{"compound": "ordered KI0.25Cl0.25Br0.5", "space_group": "I-4, tetragonal", "method": "evGW0@r²SCAN", "calculated min. direct gap [eV]": 7.189}
{"compound": "Sc2GeMoO8", "space_group": "I-4, tetragonal", "method": "DFT-HSE06", "calculated min. direct gap [eV]": 4.022, "hole effective mass mh* harmonically averaged over directions [mₑ]": 2.710}
{"compound": "Ca2ZnSSe2", "space_group": "Cmc21, orthorhombic", "method": "HSE12", "calculated min. direct gap [eV]": 3.609}
{"compound": "AlP", "space_group": "P42/mnm", "system": "+3% biaxial strain in the (100) plane", "method": "DFT-HSE06", "calculated min. direct gap [eV]": 2.104, "experiment": "unstrained AlP (F-43m): smallest direct gap = 3.62 eV"}
{"compound": "rhombohedral LaGaO3", "method": "HISS", "calculated min. direct gap [eV]": 6.891, "experiment": "LaGaO3 (Pnma): band gap = 4.4 eV"}
{"compound": "Ga2S2Te", "space_group": "I41md, tetragonal", "system": "+3% uniaxial deformation along [100]", "method": "DFT-r2SCAN", "calculated min. direct gap [eV]": 2.474}
{"compound": "tetragonal ZrO2", "system": "sheared by +1.5% between the [100] and [001] axes", "method": "PBEsol0", "calculated min. direct gap [eV]": 6.492, "experiment": "ZrO2 (tetragonal, P42/nmc): smallest direct gap = 5.87 eV (film, nanostructure, 5 nm layers in Al2O3 nanolaminate, Al2O3 absorption subtracted, optical transmission and reflection)"}
{"compound": "MgY2Te4", "space_group": "R-3m, rhombohedral", "system": "lattice fixed to that of MgBi2Te4", "method": "DD-RSH-CAM", "calculated min. direct gap [eV]": 2.818}
{"compound": "Zn2MgO3", "space_group": "P-3m1, trigonal", "method": "PBE0", "calculated min. direct gap [eV]": 4.383, "experiment": "Zn2MgO3 (alloy, P63mc): band gap = 3.99 eV (film, optical transmission)"}
{"compound": "Na3Ba2CaP2Sb", "space_group": "Amm2", "method": "DFT-HSE06", "calculated min. direct gap [eV]": 1.587}
{"compound": "Sr2PtH4", "space_group": "I4/mmm, tetragonal", "system": "(001) in-plane biaxial strain of +2%", "method": "vdW-DF3-opt1", "calculated min. direct gap [eV]": 1.426}
{"compound": "SrMgAsO4F", "space_group": "C2/c", "system": "on the lattice of CaMgAsO4F", "method": "MGGAC", "calculated min. direct gap [eV]": 5.789}
{"compound": "BaSc2Te4", "space_group": "Cccm", "system": "on the lattice of BaIn2Te4", "method": "DFT (LDA)", "calculated min. direct gap [eV]": 1.450}
{"compound": "OsAsSb", "space_group": "Pmn21", "method": "DFT-HSE06", "calculated min. direct gap [eV]": 1.532}
{"compound": "Na8SF6", "space_group": "R-3, rhombohedral", "method": "DFT-r2SCAN", "calculated min. direct gap [eV]": 3.503}
{"compound": "ordered Ba0.5Sr0.5La2MgO5", "space_group": "I422, tetragonal", "method": "DFT-PBEsol", "calculated min. direct gap [eV]": 3.456}
{"compound": "CuBiW2O8", "space_group": "P1", "method": "HSEsol", "calculated min. direct gap [eV]": 2.565, "experiment": "smallest direct gap = 1.95 eV (powder, optical absorption)"}
{"compound": "α-WSnO4", "system": "(100) in-plane biaxial strain of +2.25%", "method": "DD-RSH-CAM", "remark": "doubtful: the cell may not be fully relaxed", "calculated min. direct gap [eV]": 2.922, "experiment": "unstrained WSnO4 (β, P213): optical gap = 2.91 eV (powder, microcubes)"}
{"compound": "Cs2LiRhF6", "space_group": "P-3m1, trigonal", "method": "DSH", "calculated min. direct gap [eV]": 8.965}
{"compound": "Ga2O3", "space_group": "P63/mmc, hexagonal", "method": "DFT-HSE06", "calculated min. direct gap [eV]": 3.936, "experiment": "Ga2O3 (β, C2/m): smallest direct gap = 4.9 eV (ARPES)"}
{"compound": "AgZnScSe3", "space_group": "Cm, monoclinic", "system": "lattice fixed to that of AgZnGaSe3", "method": "DFT-r2SCAN", "calculated min. direct gap [eV]": 1.734}
{"compound": "IrPS", "space_group": "P213, cubic", "method": "evGW0@r²SCAN", "calculated min. direct gap [eV]": 3.150}
{"compound": "SrIn2I4", "space_group": "C2/m, monoclinic", "system": "at 4 gigapascals", "method": "DFT-HSE06", "calculated min. direct gap [eV]": 2.225}
{"compound": "wurtz-stannite Cu2CdSiSe4", "system": "-1% uniaxial deformation along [100]", "method": "DD-PBE0", "calculated min. direct gap [eV]": 1.333}
{"compound": "ordered In0.25Ga0.25Al0.5N", "space_group": "R-3m, rhombohedral", "system": "under uniaxial strain of -3% in the [0001] direction, other dimensions fixed", "method": "DFT-HSE06", "calculated min. direct gap [eV]": 3.964}
{"compound": "ordered BeSn0.5Ge0.5BiAs", "space_group": "C2, monoclinic", "method": "HISS", "remark": "doubtful", "calculated min. direct gap [eV]": 0.638}
{"compound": "Au2HgSiS3Se", "space_group": "Cm", "method": "DFT-HSE06", "calculated min. direct gap [eV]": 1.571}
{"compound": "Mg3Zn2S5", "space_group": "R3m", "system": "on the lattice of Cd3Zn2S5", "method": "HSE12", "calculated min. direct gap [eV]": 3.683}
{"compound": "SnHgZn3S3Te2", "space_group": "Cm, monoclinic", "method": "r²SCANh", "calculated min. direct gap [eV]": 1.807}
{"compound": "ordered Mg0.5Zn0.5Se", "space_group": "R3m, rhombohedral", "method": "DFT-HSE06", "calculated min. direct gap [eV]": 2.744}
{"compound": "ordered In0.8Al0.2Sb", "space_group": "R3m, rhombohedral", "method": "GW (G0W0@r²SCAN)", "calculated min. direct gap [eV]": 0.662}
{"compound": "phenacite-type Ge3N4", "method": "r²SCANh", "calculated min. direct gap [eV]": 3.590}